With HSE06, we obtain for Sn$_{3}$Si$_{7}$ (I-4m2) (-1.5% equibiaxial strain in (001)) a volume of 23.5 Å³/atom.
Calculations on diphosphorus pentaselenide (Fdd2) with optB88-vdW yield a mean electron effective mass of 0.83 m_e.
Calculations on LaPdSn$_{2}$Si (I4mm) with TM yield a volume of 22.3 Å³/atom.
Calculations on MgPd$_{5}$ (Cmmm) (under an applied pressure of 3 GPa) with EAM (force field) yield a volume of 15.3 Å³/atom.
With PBEsol, we obtain for Ag$_{2}$CdSnBr$_{6}$ (R3) a bulk modulus of 39 GPa.
Calculations on K$_{2}$CuIrH$_{6}$ (P-3m1) with HSE06 (remark: without LO-TO splitting) yield a highest zone-center phonon frequency of 2008 cm-1.
With mTASK, we obtain for MgHg3ZnTe5 (R3m) (+2.4% uniaxial strain along [11-20], other dimensions held) a theoretical band gap of 0.35 eV.
With PBE0, we obtain for Cu$_{2}$NiSiO$_{4}$ (P2/m) a lowest optical phonon at the zone centre (negative if imaginary) of 108.9 cm⁻¹.
With N12, we obtain for Si$_{3}$CO$_{8}$ (P1) (remark: doubtful) a hole mass (harmonic mean over directions) of 6.075 m_e.
With r2SCAN+D3(BJ)-ATM, we obtain for Mg2Hf3ZrIn6 (I4mm) a formation energy of -0.24 eV/atom.
Calculations on Ca$_{2}$InGaAs$_{2}$ (P4mm) (under an applied pressure of 3 GPa) with SevenNet-0 (machine-learned potential) yield a lowest optical phonon at the zone centre (negative if imaginary) of 22.78 cm⁻¹.
With r2SCAN+rVV10, we obtain for Cd$_{2}$Si$_{2}$BiAs$_{3}$ (C2) a volume of 25.7 Å³/atom.
With HSE06, we obtain for Hf$_{2}$VAu (P4/mmm) (remark: without LO-TO splitting) a highest zone-center phonon frequency of 253 cm-1.
Calculations on LaPdGaN (P4/nmm) with HSE06 yield a bulk modulus of 119 GPa.
Calculations on strontium titanium oxide (R-3) (+3% equibiaxial strain in (10-10)) with PBEsol yield a volume of 13.5 Å³/atom. In experiments on unstrained SrTiO3 (Pm-3m), the volume is 11.91 Å³/atom (diffraction).
Calculations on Heusler TiCu$_{2}$In with PBEsol yield a formation energy of -0.15 eV/atom.